Calculated properties

formula & space group & system & theory & theoretical smallest direct gap [eV] & lab value \\
\hline
Sc$_{4}$In$_{3}$N$_{7}$ & R-3m, No. 166 & biaxially strained by +2% in the (0001) plane & GGA-PBE & 1.585 & - \\
ordered GaTe$_{0.25}$Se$_{0.75}$ & P3m1, No. 156 & - & HSE06 & 1.416 & - \\
double perovskite Cs2AgInBr6 & Fm-3m & - & GGA-PBE & 0.212 & optical gap 2.36 eV (powder, diffuse reflectance) \\
SiO$_{2}$ & Ima2, No. 46 & biaxially strained by +0.75% in the (100) plane & HSE06@PBE & 7.695 & unstrained SiO2 (P42/mnm): optical gap 8.75 eV (single crystal, 290 K, optical absorption threshold) \\
rutile (TiO$_{2}$) & - & - & GW (G₀W₀@LDA) & 3.276 & smallest direct gap 3.2 eV (rutile) \\
MoTe$_{2}$ & - & 2D slab & HSE03 & 1.522 & - \\
Bi$_{2}$O$_{2}$Se & I4/mmm, No. 139 & - & HSE06@PBE & 2.245 & - \\
W4S5Se3 & P3m1 & -3% biaxial strain in the (0001) plane & GGA-PBE & 1.601 & - \\
ordered Ta$_{1.5}$Nb$_{0.5}$O$_{5}$ & Pm, No. 6 & biaxially strained by +1.6% in the (001) plane & PBE0 & 4.953 & - \\
NaInW2O8 & P2 & - & GW (G₀W₀@PBEsol) & 4.626 & - \\
SnHfO$_{4}$ & Cmmm, No. 65 & keeping the SnGeO$_{4}$ lattice & rVV10 & 3.028 & - \\
SnFCl & P4/nmm, No. 129 & keeping the PbFCl lattice & HSE06 & 3.895 & - \\
HgZn5Te6 & Cm & -3% biaxial strain in the (100) plane, other dimensions held & GGA-PBEsol & 0.979 & - \\
Ta$_{2}$NbVO$_{10}$ & Amm2, No. 38 & - & GGA-PBE & 2.029 & - \\
Ba2SrHf3O9 & P4/mmm & - & r²SCAN & 4.429 & - \\
monoclinic WO$_{3}$ & P2$_{1}$/c, No. 14 & biaxially strained by -1.6% in the (001) plane & GGA-PBE & 1.461 & unstrained WO3 (P21/c): smallest direct gap 3.5 eV (direct optical gap, photoelectrochemical) \\
ordered HfSn$_{0.5}$Ge$_{0.5}$O$_{4}$ & C2/m, No. 12 & - & HSE06@PBE & 3.466 & - \\
cubic SrCl$_{2}$ & - & biaxially strained by -2% in the (001) plane & GW (G₀W₀@PBE) & 7.813 & unstrained SrCl2 (Fm-3m): band gap 7.5 eV (Cl K and L2) \\
Sr$_{3}$BAsO$_{3}$ & P6$_{3}$/mmc, No. 194 & keeping the Ba$_{3}$BAsO$_{3}$ lattice & r2SCAN+D3(BJ)-ATM & 1.802 & - \\
Ba$_{4}$PbSn$_{5}$O$_{15}$ & P4/mmm, No. 123 & sheared by +4.5% between the [100] and [001] axes & LAK & 2.458 & - \\
InAlPAs & Pmm2 & at 0.5 GPa & GW (G₀W₀@LDA) & 1.280 & - \\
K$_{4}$AgAuBi$_{2}$ & C2/m, No. 12 & ε$_{biax}$ = +1% in the (100) plane, all other strains zero & LAK & 1.237 & - \\
BiTeI & - & 2D slab, +2% in-plane biaxial strain & HSE03 & 2.234 & - \\
tetragonal KNbO$_{3}$ & - & ε$_{biax}$ = -2.4% in the (001) plane, all other strains zero & RPBE & 2.598 & - \\